formula	space group	case	observed	method	result
PaNi2Ga	Fm-3m	-	-	r2SCAN meta-GGA	ΔE<sub>f</sub> -0.4 eV/atom
yttrium metaborate	P-1, No. 2	(001)-oriented surface	-	r²SCAN+rVV10	E<sub>surf</sub> 0.5 J/m²
Sm2O3	C2/m	-	volume = 14.97 Å³/atom (diffraction)	r2SCAN meta-GGA	mean atomic volume 15 Å³/atom
BaPtZn	P2<sub>1</sub>3, No. 198	-	-	r2SCAN meta-GGA	ρ 8.17 g/cm³; E<sub>hull</sub> (compound itself excluded from the hull) 27 meV/atom; cohesive energy E<sub>c</sub> 3.77 eV/atom; total DOS at the Fermi energy 0.46 per eV per atom
black dioptase (CuSiO3)	R-3	-	band gap = 3.52 eV (dehydrated dioptase, powder, 300 K, UV-VIS reflectance)	HSE06 hybrid DFT	computed E<sub>g</sub> (direct) 4.31 eV
Mg<sub>5</sub>Sc<sub>2</sub>O<sub>8</sub>	Immm, No. 71	(121)-oriented surface	-	r2SCAN meta-GGA	E<sub>surf</sub> 1.3 J/m²
lithium tungstate-I	-	-	-	G0W0 from r²SCAN	computed smallest vertical QP gap minus fundamental QP gap (G₀W₀ without e–h interaction) 0.00 eV
ZrCo<sub>3</sub>	Cmcm, No. 63	-	-	r2SCAN meta-GGA	computed electronic band gap 0.0 eV